DFT results

formula & symmetry & theory & volume [Å³ per atom] & experimental value \\
\hline
monoclinic PtRuSbTe₃ & P2₁ & r2SCAN+rVV10 & 22.8 & - \\
monoclinic In₂₅Se₂₄ & C2/m & r2SCAN+rVV10 & 30.2 & - \\
triclinic Na₁₈PtV₅Cl₃₆ & P-1 & HSE06 hybrid DFT & 27.8 & - \\
RbNaLiTlF6 & P21 & r2SCAN meta-GGA & 14.2 & - \\
ThCr2Si2-type GdIr₂Si₂ & - & r2SCAN meta-GGA & 16.6 & - \\
Zn12Sn5Si7N24 & C2 & r2SCAN meta-GGA & 11.5 & - \\
tetragonal Pr₂TeSe₂ & I-42d & r2SCAN+rVV10 & 29.0 & - \\
YIn5(BO3)6 & P-3 & r2SCAN meta-GGA & 10.7 & - \\
AuPO4 & P4/n & r2SCAN+D4 & 13.5 & - \\
cubic Na₃TeF & Pm-3m & r2SCAN meta-GGA & 20.3 & - \\
orthorhombic SrScAlO₄ & Pnma & HSE06 hybrid DFT & 11.3 & - \\
tetragonal AlGe₃V₈O₁₆ & P-4m2 & r2SCAN meta-GGA & 10.4 & - \\
orthorhombic ScNiGa₂ & Cmcm & r2SCAN meta-GGA & 15.3 & volume = 15.59 Å³/atom (diffraction) \\
orthorhombic Ta₃Co₂Ir₉Cd₄ & Cmmm & r2SCAN meta-GGA & 15.5 & - \\
CaUZr22O24N16 & P1 & r2SCANh & 14.4 & - \\
tetragonal NbCu₄In₅ & P4/mmm & r2SCAN meta-GGA & 18.2 & - \\
tetragonal ZnIn₂GeN₄ & I-4 & r2SCAN meta-GGA & 13.3 & - \\
hexagonal Ti₂NbWC₄ & P6₃/mmc & r2SCAN meta-GGA & 10.4 & - \\
monoclinic ordered GeSe₀.₅S₀.₅ & P2₁/m & r2SCAN+rVV10 & 22.4 & - \\
ScSbF8 & C2/m & r2SCAN meta-GGA & 17.3 & - \\
triclinic Na₇ZnAlSi₃O₁₂ & P1 & r2SCAN meta-GGA & 12.6 & - \\
cubic Sr₂CoTaO₆ & Fm-3m & r2SCAN meta-GGA & 11.7 & - \\
trigonal ZnSiN₂ & P3m1 & HSE06 hybrid DFT & 9.1 & - \\
GeO2 & Cm & r2SCAN meta-GGA & 9.6 & GeO2 (P42/mnm): volume = 9.23 Å³/atom (diffraction) \\